First-principles data

When hexagonal CsZr2Te3 (cesium zirconium telluride) (P-6m2) is calculated with r2SCAN, the volume is 31.4 Å³ per atom.
When rhombohedral LaYS2 (lanthanum yttrium sulfide) (R-3m) is calculated with r2SCAN, the formation energy is -2.35 eV per atom.
We ran r2SCAN on cubic KNaPtH6 (potassium sodium platinum hydride) (F-43m) and found that its formation energy is -0.44 eV per atom.
We ran VASP (PBEsol, Makov-Payne) on HfO2:Si,Sr with a 3-fold VO beside both dopants (Δμ(O) = −3 eV) and found that its relaxation energy of the first electron is 1.43 eV, its optical depth of the first electron is 2.07 eV, its correlation energy U is -0.438 eV and its binding energy is 3.03 eV.
When trigonal CsNa4LaO4 (cesium sodium lanthanum oxide) (P-3m1) is calculated with r2SCAN, the formation energy is -1.79 eV per atom.
When a Tl-on-Pb substitution in rhombohedral Pb2ScTaO6 (lead scandium tantalum oxide) (R3) is calculated with r²SCAN, against HSE06's band edges, the defect's donor level, below the conduction-band bottom is 3.01 eV, the defect's acceptor level, above the valence-band top is 1.07 eV and the defect's deepest level, from the nearer band edge is 1.07 eV.
We ran RPBE on the (10-13) surface of NdPt2Sn (P63/mmc) (remark: relaxed again to a volume 9% larger than its try's) and found that its adsorption energy of CH3 by RPBE is 0.52 eV.
We ran r2SCAN on Si: the Si(001) surface with 1 Cl, 1 F and 2 H added, structure 809bd2 and found that its energy from the start is -2.91 eV.
We ran r2SCAN on monoclinic K2Cu2GeS4 (P2/c) and found that its calculated least direct gap is 1.76 eV.
When a H interstitial defect in monoclinic In2HfI6 (indium hafnium iodide) (P2_1/c) is calculated with the study of a defect (r²SCAN+rVV10, against HSE06's band edges), the defect's formation energy in mid-gap, under the growth that favours it is 1.65 eV.
We ran r2SCAN on a neutral O vacancy in malayaite (CaSnSiO5) (O-rich growth conditions) and found that its formation energy is 3.74 eV.
When trigonal KVTeO6 (P3) is calculated with r2SCAN, the calculated least direct gap is 2.14 eV.
When the (111) surface plane of cubic CaPt intermetallic (Pm-3m) is calculated with r²SCAN+rVV10, the surface energy is 1.22 J/m².
When trigonal CdI (cadmium iodide) (P-3m1) is calculated with r²SCAN+D4, the net magnetic moment is 0.00 μB per atom.
We ran r2SCAN on NaLaSiSe4 (Ama2) and found that its formation energy is -1.41 eV per atom.
When the (110) surface plane of antiperovskite Ca3SbN is calculated with r²SCAN+rVV10, the ionization potential is 2.01 eV.
When the (100) surface of Ru2TiSi (Fm-3m) is calculated with r²SCAN+rVV10, the work function is 3.59 eV.
We ran r2SCAN on tetragonal ThAs2 (thorium arsenide) (P4/nmm) and found that its volume is 24.2 Å³ per atom. Experiment gives it a volume of 23.86 Å³/atom (diffraction).
When aluminum-doped 4H-SiC with a doping concentration of 10^18.1 cm⁻³, grown at 1600 °C and anion share 1 is calculated with VASP (PBEsol), the log10 of the holes per cm³ is 17.52, the acceptor level is 0.160 eV, the log10 of the compensating charge per cm³ is 12.28 and the supersaturation is -1.19 eV.
When monoclinic HfSi2PoO8 (C2/m) is calculated with r2SCAN, the density is 6.10 g/cm³, the energy above competing phases is 139 meV/atom and the cohesive energy is 6.00 eV/atom.
When the (111) surface of ThTc2B2 (Fddd) is calculated with RPBE, the adsorption energy of whole N2 in RPBE is -0.98 eV.
When rhombohedral SrLaBrF4 (R3m) is calculated with PBEsol ΔSCF, scaled to measurement, the energy of Ce³⁺'s lowest 4f-5d absorption is 4.66 eV and the energy of Ce³⁺'s 5d-4f emission is 4.22 eV.
When RaPtP (P213) is calculated with r2SCAN, the formation energy is -1.12 eV per atom.
We ran r2SCAN on the (001) surface plane of monoclinic Cs4Zr6SbTe11 (Pm) and found that its surface energy is 0.22 J/m².